DFT results

| compound | symmetry | system | functional | remark | cell volume per atom [Å³/atom] | experimental value |
|---|---|---|---|---|---|---|
| galena (PbS) | Fm-3m | - | rev-vdW-DF2 | - | 27.2 | volume 26.06 Å³/atom (250 K, diffraction) |
| MnCo4Ga3 | R-3m | - | HISS | doubtful | 13.8 | - |
| ordered Mg0.25Zn0.25Cd0.5Te | Cm | -3% (010) biaxial strain | PET-MAD-S 1.6 (machine-learned potential) | - | 31.9 | - |
| ordered WS0.75Se1.25 | P3m1 | +2.4% (0001) biaxial strain | r2SCAN+D3(BJ) | - | 20.3 | - |
| NaAg3ZrSe4 | P-43m | - | WC | - | 27.6 | - |
| Ca2AlTaO6 | Fm-3m | - | SevenNet-0+D3(BJ) (machine-learned potential) | - | 11.4 | - |
| beta-strontium carbodiimide | R-3m | - | BEEF-vdW | - | 17.8 | volume 17.12 Å³/atom (293 K, diffraction) |
| MgCd2Be2Te5 | I-4m2 | - | PET-OMat-S (machine-learned potential) | - | 30.0 | - |
| Ca2AgAlTe4 | I-42m | - | DFT (LDA) | - | 34.7 | - |
| ZrRuFeSn | F-43m | [110] axis strained uniaxially by +0.8% | DFT (LDA) | - | 15.4 | - |
| FrPtF6 | R-3m | +2% (0001) biaxial strain | DFT-HSE06 | doubtful: the cell isn't fully relaxed | 21.1 | - |
| Lu6In2O | Fm-3m | - | DFT-PBEsol | - | 22.4 | - |
| kesterite copper zinc tin sulphide | - | - | r2SCAN+SOC | - | 19.8 | volume 20.02 Å³/atom (293 K, diffraction) |
| SnPbGe2Te6 | P312 | - | rVV10 | - | 33.7 | - |
| Cs2LiAlCl6 | Fm-3m | 1 GPa | PET-MAD-S 1.6 (machine-learned potential) | - | 24.8 | - |
| CdCo2O3 | P3m1 | - | DFT-PBEsol | not the ground state | 12.4 | - |
| NiCuSb2 | P-3m1 | -2% (11-20) biaxial strain | HSEsol | - | 17.3 | unstrained NiCuSb2 (P-3m1): volume 18.26 Å³/atom (diffraction) |
| wurtzite zinc monoxide | - | -0.8% (11-20) biaxial strain | DFT-PBEsol | - | 11.7 | unstrained ZnO (P63mc): volume 11.90 Å³/atom (293 K, diffraction) |
| MAX-phase Ta2GaC | - | [1-100] axis strained uniaxially by +1.2% | DFT-PBEsol | - | 14.0 | - |
| HfTi2Rh3Ni2B | Amm2 | - | DFT-r2SCAN | - | 13.2 | - |
| double perovskite Cs2NaYI6 | Fm-3m | - | DFT-r2SCAN | - | 46.0 | - |
| Rh2ZnIn | P4/mmm | - | r2SCAN+SOC | - | 14.8 | - |
| Hf3S3Se2Te | P3m1 | - | DFT (LDA) | - | 22.6 | - |
| ordered Ta0.5Nb0.5SiC2 | P3m1 | -4.5% (10-10) biaxial strain | HSE12s | - | 11.4 | - |